Calculated properties

Q: What does DFT (PBEsol) give for a W atom occupying a Hf lattice site (WHf) in Hf2GaSb3 [P-4m2] (dopant: W, 25%)?
A: The N(E) within ~0.4 eV of E_F is 0.367 states/eV per atom.

Task: estimate the DFT-LDA result for a two-dimensional structure of delta-GaSe (number of layers: 3).
Answer: electron affinity (EA) 4.51 eV
Experiment gives GaSe (phase not stated) an electron affinity of 3.35 eV.

Task: estimate the SevenNet-0 (machine-learned potential) result for the orthorhombic-I HfO2(001) surface [Pbca] (slab thickness = 5.0 Å).
Answer: surface energy γ 1.35 J/m²

Q: What does DFT (PBE) give for the (100) surface of FeAsS [P21/c] (15.6 Å film) (remark: doubtful)?
A: The electron affinity (EA) is 4.72 eV.

Task: estimate the DFT-LDA result for a sheet of Sb4S3SeTe2 [Pm] (1 layer) (remark: doubtful).
Answer: electron affinity (EA) 4.72 eV

Task: estimate the DFT-LDA result for a neutral Si-on-Ge antisite (SiGe) (site 3 of 7) in SiGe7 [P3m1] (supercell of 72 atoms, under silicon-rich conditions) (remark: doubtful: it includes the strain energy of another functional's geometry).
Answer: E_form 0.08 eV

Q: What does PET-OMat-S (machine-learned potential) give for a Pb atom occupying an Al lattice site (Pb_Al) in A15 V3Al (substituted fraction x = 1/8)?
A: The substitutional energy is 1.35 eV.

Task: estimate the DFT (PBE) result for the (010) surface of In3P2As [Imm2] (19.2 Å film).
Answer: surface energy γ 0.59 J/m²

Task: estimate the DFT (PBEsol) result for GaAlAs2 [Pmc2_1].
Answer: lattice constant a 4.005 Å, unit-cell edge length b 6.920 Å, cell parameter along the c axis 6.583 Å, density 4.488 g cm⁻³, mean NN distance 2.451 Å and average bond length from As to its 4 closest atoms 2.456 Å

Q: What does PBE+D3(BJ) give for a Ta atom occupying a W lattice site (TaW) (site 4 of 4) in W4S3Se5 [P3m1] (substituted fraction x = 1/12) (remark: doubtful)?
A: The cell spin magnetic moment is 0.099 μ_B and the largest atomic spin magnetic moment is 0.018 μ_B.

Task: estimate the r²SCAN+rVV10 result for a two-dimensional structure of CrOCl [Pmmn] (number of layers: 1).
Answer: magnetization M 1.00 μ_B/atom

Task: estimate the DFT (PBE) result for a neutral Zn-on-In antisite (ZnIn) in ScZnInO4 [R3m] (relative to the pure elements, supercell of 28 atoms) (remark: doubtful: it includes the strain energy of another functional's geometry).
Answer: E_form 2.29 eV

Q: What does DFT (PBEsol) give for the neutral Hf vacancy (VHf) (next to 3 N) in Hf4Al2CN [P-3m1] (32 atoms per supercell)?
A: The mean radial displacement of the defect's first coordination shell (positive outward) is 0.103 Å and the greatest distance moved by any host atom is 0.103 Å.

Task: estimate the DFT (PBEsol) result for Au3MgZn2 [P-3m1].
Answer: longitudinal acoustic velocity (polycrystalline average) 3.514 km s⁻¹, polycrystalline transverse sound velocity 1.563 km s⁻¹ and Debye temperature from elastic wave velocities 208.5 K

Q: What does DFT (PBE) give for ZrN [P6_3/mmc]?
A: The N(E) within ~0.2 eV of E_F is 0.368 states/eV per atom and the mean Fermi speed is 4.637 10⁵ m/s.

Q: What does DFT (PBE) give for the WMoSi4(010) surface [Cmmm] (slab thickness = 7.8 Å)?
A: The work function Φ is 4.42 eV.

Task: estimate the AM05 result for BaSrTi2O6 [Amm2].
Answer: enthalpy of formation -3.29 eV/atom

Q: What does HSE06@PBE give for the (11-20) surface of CdZnSSe [R3m] (6.0 Å film)?
A: The theoretical E_g^dir is 2.778 eV.
In experiments on Cd0.5Zn0.5S0.5Se0.5 (wurtzite, P63mc), the band gap is 2.45 eV (film, 300 K, optical transmission).

Task: estimate the DFT (PBE) result for a (010) film of TiSi (about 8 Å thick, with Hf for the outermost Ti).
Answer: mean NN distance 2.640 Å, height difference Δz between the highest and lowest atoms 6.908 Å and separation between a replacement atom and the closest atom in the rest of the thin film 2.645 Å

Q: What does r2SCAN meta-GGA give for ZrTiN2 [P4/mmm]?
A: The theoretical electronic band gap is 0.00 eV.

Task: estimate the WC result for the Fe2CoNi(110) surface [P4/mmm] (slab thickness = 4.1 Å).
Answer: magnetization M 2.05 μ_B/atom

Q: What does rev-vdW-DF2 give for a two-dimensional structure of SnPS3 [R-3] (number of layers: 2)?
A: The ionization energy is 5.90 eV.

Task: estimate the DFT (PBE) result for the neutral Se vacancy (VSe) in RbLuSe2 [R-3m] (28 atoms per supercell).
Answer: mean radial displacement of the defect's first coordination shell (positive outward) -0.008 Å and greatest distance moved by any host atom 0.060 Å

Q: What does WC give for Sc3GaBAlN6 [Cm] (remark: doubtful: it includes the strain energy of another functional's geometry)?
A: The enthalpy of formation is -1.44 eV/atom.